[OFR2] TaNiSi (No. 187): DOS near EF (about ±0.2 eV) = 0.495 states/eV per atom, ⟨vF⟩ = 2.631 10⁵ m/s
[PBEsol] MgHfSiO5 (Cc), at 12 GPa (remark: without LO-TO splitting): highest Γ-point phonon frequency = 1030 cm^-1
[WC] Co5Pd (P-3m1): DOS near EF (about ±0.2 eV) = 1.127 states/eV per atom, spin polarization around the Fermi energy = -71.10 %, maximum site-projected spin moment = 1.775 μB
[r²SCAN] C49 TiSi2, +2% biaxial strain in the (100) plane: volume per atom = 15 Å³/atom; vs experiment: unstrained TiSi2 (Fddd): volume 14.14 Å³/atom (diffraction)